Compound  Symmetry  Case  Functional  Calculated energy band gap [eV]  experiment
rhombohedral CdCl2  R-3m, rhombohedral  2D sheet, 3-layer slab  PBEsol+D3  3.6  bulk CdCl2 (R-3m): band gap 6.4 eV (single crystal, near-normal-incidence reflectance)
monoclinic CuAgS2  P21/c, monoclinic  (010)-oriented surface, 4.7 Å thin film  PBEsol+D3(BJ)  0.0  -